Computed values

Within HSE06, Al3 As1 In1 P3 (space group Pmm2, orthorhombic) (at 3 GPa) is found to have a theoretical E_g (direct) of 2.245 eV.
Within DD-r2SCANH, Al2 O4 Sr1 (space group C2, monoclinic) is found to have a theoretical E_g (direct) of 8.116 eV. Measurements on Al2 O4 Sr1 (P21) find an optical gap of 6.5 eV (onset of fundamental absorption in VUV spectra).
NaLiZrSe3 (space group C2/m) (-0.8% biaxial strain in the (001) plane) was studied in DD-RSH-CAM, where its theoretical E_g (direct) equals 2.421 eV.
Within HSE06, LiCa4B3N6 (space group Im-3m) (on the lattice of LiSr4B3N6) is found to have a theoretical E_g (direct) of 3.512 eV.
Bi4S3SeTe2 (space group R3m) was studied in HISS, where its theoretical E_g (direct) equals 0.722 eV.
Within sX-LDA, Cd4SeSPo2 (space group I-4) is found to have a theoretical E_g (direct) of 0.362 eV.
Cl6 Li1 Na2 Rh1 (space group R3, rhombohedral) (under uniaxial strain of +0.8% in the [0001] direction) was studied in r2SCAN, where its theoretical E_g (direct) equals 2.322 eV.
Cs1 H1 Sn1 (space group P2₁/m, monoclinic) was studied in rSCAN, where its theoretical E_g (direct) equals 0.909 eV.
2H delafossite AuAlO₂ was studied in HSE12s, where its theoretical E_g (direct) equals 2.748 eV.
Within r2SCAN, Ca3SeC3 (space group P-6m2) (-0.75% uniaxial strain along [0001]) is found to have a theoretical E_g (direct) of 2.248 eV.
Within r2SCANh, NaCl-type BaO is found to have a theoretical E_g (direct) of 3.135 eV. When it is measured, the smallest direct gap is 3.98 eV (NaCl type, single crystal, 2 K, direct gap at X point).
Al1 As1 In2 P2 (space group Cm, monoclinic) (at 1.5 GPa) was studied in optB86b-vdW, where its theoretical E_g (direct) equals 0.880 eV.
AcLuS3 (space group Cmcm) (on the lattice of AcLuSe3) was studied in HSE06, where its theoretical E_g (direct) equals 2.534 eV.
Ag1 Cd1 Cu1 Ge1 S4 (space group I-4, tetragonal) (cell parameters taken from AgCuCdSiS₄) was studied in HSE06, where its theoretical E_g (direct) equals 1.614 eV.
Within r2SCANh, Sr4CaS5 (space group I4/mmm) is found to have a theoretical E_g (direct) of 3.538 eV.
Within HSE06, orthorhombic ZnGeN₂ (space group Pna2₁, orthorhombic) (+2.25% biaxial strain in (001), no Poisson relaxation) is found to have a theoretical E_g (direct) of 3.017 eV. As measured, unstrained ZnGeN2 (Pna21) has a band gap of 3.2 eV.